crystal & symmetry & case & functional & result & expt. \\
\hline
BeSiO$_3$ & No. 39 & - & G0W0 from r²SCAN & offset of the lowest direct bandgap above the fundamental bandgap in one-shot GW before excitonic corrections 0.20 eV & - \\
CsAsO$_3$ & No. 57 & - & r²SCAN+rVV10 & modulus of rigidity 17 GPa; Young's modulus 44 GPa & - \\
MnGeO$_4$ & No. 109 & - & DFT (PBEsol) & formation energy from the elements -1.72 eV per atom & - \\
Ce$_2$Ir$_4$Si$_3$P & No. 99 & - & DFT (PBE) & maximum atomic magnetic moment μ$_{max}$ 0.42 μB; net magnetization 0.06 T; absolute spin polarisation at the Fermi level 32 %; energy of the lowest non-ferromagnetic order relative to the ferromagnetic state 2 meV per magnetic atom & - \\
lithium borocarbide & No. 194 & - & r²SCAN, harmonic & lowest Γ-point optical phonon frequency (r2SCAN, negative if imaginary) 178 1/cm; max. phonon frequency at q = 0 (r2SCAN, without NAC) 1183 1/cm; lowest r2SCAN phonon frequency at zone-boundary points q = G/2 (negative if imaginary) 116 1/cm; largest imaginary phonon frequency (r2SCAN, given as negative, 0 if none) 0 1/cm; highest r2SCAN phonon frequency 1277 1/cm; average phonon frequency ⟨ω⟩ calculated with r2SCAN 637 1/cm & highest zone-centre phonon 1174 cm⁻¹ (hexagonal layered, powder, 300 K, infrared reflectivity with oscillator fit) \\
Ag$_3$Hg$_2$In$_3$Te$_8$ & No. 81 & - & HSE06 hybrid DFT & calculated band-gap energy 0.70 eV & - \\
cobalt oxyhydroxide & No. 31 & - & r²SCAN+rVV10 & mass density 5.66 g/cm3; atomisation energy per atom 4.54 eV per atom & CoO(OH) (heterogenite, R-3m): density 4.931 g/cm³ (calculated from X-ray cell) \\
Mg$_5$Tl & No. 8 & spin polarisation off & r2SCAN meta-GGA & formation energy from the elements 0.00 eV per atom & - \\